Calculations on ZrHfCN (#123) with r2SCAN yield a bulk modulus B$_{0}$ of 257 GPa.

Calculations on VW$_{3}$ (#225) with PET-OMAD-S (machine-learned potential) yield an aggregate shear-wave velocity V$_{S}$ of 2.447 km s⁻¹ and a θ$_{D}$^el of 331.1 K.

Calculations on zinc-blende BP (at p = 12 GPa) with PBEsol (remark: without LO-TO splitting) yield a highest Γ-point phonon frequency of 862 cm^-1. In the lab, BP (zinc blende, F-43m) at ambient pressure shows a highest zone-centre phonon of 794 cm⁻¹ (300 K, Raman scattering).

With HSE06@PBE, we obtain for beta-cristobalite-type GeO$_{2}$ (#122) a calculated band-gap energy of 5.64 eV. As measured, GeO2 (rutile, P42/mnm) has a band gap of 4.68 eV (10 K, optical absorption).

With PET-OMat-S (machine-learned potential), we obtain for vacancy-ordered double perovskite Rb$_{2}$SnCl$_{6}$ (#225) (at p = 1.5 GPa) a mean atomic volume of 28.5 Å³/atom. In the lab, Rb2SnCl6 (Fm-3m) at ambient pressure shows a volume of 28.94 Å³/atom (diffraction).

Calculations on MoTiN$_{2}$ (#160) with PET-MAD-S 1.6 (machine-learned potential) yield a wavenumber of the lowest-lying optical phonon at the Brillouin zone centre (negative if imaginary) of 117.7 cm^-1.

Calculations on GaBAs2 (R3m) (+2.4% biaxial strain in the (0001) plane) with PBE0@PBE yield a calculated band-gap energy of 1.46 eV.

Calculations on B3 AlP ((110) in-plane biaxial strain of -0.8%) with HSE06@PBE yield a calculated band-gap energy of 2.21 eV. As measured, unstrained AlP (zincblende, F-43m) has a band gap of 2.45 eV (298 K, indirect).

Calculations on YGaN$_{2}$ (#115) with PBEsol (remark: without LO-TO splitting) yield a highest Γ-point phonon frequency of 602 cm^-1.

Calculations on WNbMo$_{2}$ (#10) with PBEsol (remark: without LO-TO splitting) yield a highest Γ-point phonon frequency of 262 cm^-1.

With PBE, we obtain for HgZn$_{2}$SSe$_{2}$ (#119) a θ$_{D}$^el of 224.5 K.

Calculations on rock-salt ZrC with PBEsol yield a mean atomic volume of 12.7 Å³/atom. When ZrC (Fm-3m) is measured, the volume is 12.98 Å³/atom (298 K, diffraction).

Calculations on B2 CoAl (#221) ((001) in-plane biaxial strain of -1%) with rVV10 yield a mean atomic volume of 11.6 Å³/atom.

Calculations on CdZn$_{2}$Se$_{2}$Te (#156) with PET-OMAD-S (machine-learned potential) yield a C44 of 17.51 GPa, a VRH Poisson's ratio of 0.328, a longitudinal wave velocity of the polycrystalline aggregate of 3.779 km s⁻¹, an aggregate shear-wave velocity V$_{S}$ of 1.913 km s⁻¹ and a θ$_{D}$^el of 215.2 K.

Calculations on MgTi$_{3}$B$_{8}$ (#191) with LDA (remark: doubtful: it includes the strain energy of another functional's geometry) yield a ΔE$_{mix}$ vs. P6/mmm MgB$_{2}$ and P6/mmm TiB$_{2}$ of 46.23 meV atom⁻¹.

Calculations on LaSnPb$_{2}$ (#123) with PET-OMAD-S (machine-learned potential) yield a mean atomic volume of 28.6 Å³/atom.

Calculations on PtCu (P63/mmc) with LDA (remark: doubtful: it includes the strain energy of another functional's geometry) yield an E$_{form}$ of 0.39 eV atom⁻¹.

With PBE, we obtain for infinite-layer CaCuO$_{2}$ a mean atomic volume of 12.1 Å³/atom.

Calculations on MgO (Fm-3m) with GW (G0W0 from PBEsol) yield a calculated band-gap energy of 7.25 eV. Experiment gives it a band gap of 7.8 eV (direct).

Calculations on BeH$_{2}$ (#152) with PBEsol yield a VRH shear modulus G of 25.55 GPa, a Young's modulus E in the Hill approximation of 60.07 GPa, a C11 of 52.06 GPa, a C12 of 20.13 GPa and a C13 of 12.04 GPa.

Calculations on hcp Sc (P63/mmc) with PBE yield a bulk modulus B$_{0}$ of 55 GPa. In experiments on Sc (P63/mmc), the bulk modulus is 57 GPa (293 K, adiabatic).

Calculations on LiNbO2 (P63/mmc) (at 8 GPa) with HSE06@PBE yield a calculated band-gap energy of 2.49 eV.

With PBEsol, we obtain for W2Ag (P-3m1) a crystal density of 16.55 g cm⁻³, an avg. NN distance r$_{NN}$ of 2.621 Å, an a-axis lattice constant of 4.585 Å, a c-axis lattice parameter of 2.621 Å and a mean distance d$_{avg}$ of the 14 nearest atoms from the W site of 2.931 Å.

Calculations on C15 TaV$_{2}$ (#227) ((001) in-plane biaxial strain of +3%) with r2SCAN yield a density of states N(E) averaged over approximately E$_{F}$ ± 0.2 eV of 1.154 states/eV per atom, a directionally averaged bare plasma frequency of 2.925 eV, an intraband plasma energy for polarisation parallel to the basal plane of 2.777 eV, an intraband plasma energy for polarisation parallel to the c axis of 3.201 eV, a (ρλ)_avg over directions of 12.18 10⁻¹⁶ Ω m² and a basal-plane ρλ of 13.55 10⁻¹⁶ Ω m².

Calculations on NaCl-type BaSe ((001) in-plane biaxial strain of +0.5%) with PBEsol yield a mean atomic volume of 35.6 Å³/atom. Experimentally, unstrained BaSe (Fm-3m) has a volume of 35.94 Å³/atom (diffraction).

Calculations on TiMo$_{3}$ (#123) with PET-OMat-S (machine-learned potential) yield a VRH shear modulus G of 49.48 GPa, a Young's modulus E in the Hill approximation of 137.6 GPa, a C11 of 272.8 GPa, a C12 of 202.2 GPa, a C13 of 151.1 GPa and a C33 of 333.4 GPa.

Calculations on LaB$_{6}$ (#221) with r2SCAN yield a calculated band-gap energy of 0.00 eV.

Calculations on ordered Si$_{0.5}$Sn$_{0.5}$ (#186) with TASK yield a calculated band-gap energy of 0.84 eV.

Calculations on cubic perovskite KMgF$_{3}$ (at p = 6 GPa) with PW91 yield an electron band mass of 0.52 m_0.

Calculations on TiWRuAl (#216) with r2SCAN yield a wavenumber of the lowest-lying optical phonon at the Brillouin zone centre (negative if imaginary) of 41.82 cm^-1.

Calculations on hexagonal diamond Si (#194) (sheared by +2.25% between the [1-100] and [11-20] axes) with WC yield a wavenumber of the lowest-lying optical phonon at the Brillouin zone centre (negative if imaginary) of 89.67 cm^-1.

Calculations on B2 LuAu (Pm-3m) (+1.5% biaxial strain in the (001) plane) with PBE+D3(BJ) yield a wavenumber of the lowest-lying optical phonon at the Brillouin zone centre (negative if imaginary) of 88.52 cm^-1.